DFT results

When unstrained CSi (3C (zinc blende), F-43m) is measured, the highest zone-centre phonon is 797.5 cm⁻¹ (292 K, FTIR reflectance).
Task: estimate the Tersoff (force field) result for 3C-CSi (F-43m) (+1% biaxial strain in the (111) plane) (remark: without LO-TO splitting).
Answer: top zone-centre optical mode 981 cm^-1

Task: estimate the GFN1-xTB (tight binding) result for Ge3Si (P3m1) (-1.5% uniaxial strain along [0001], other dimensions held) (remark: without LO-TO splitting).
Answer: top zone-centre optical mode 331 cm^-1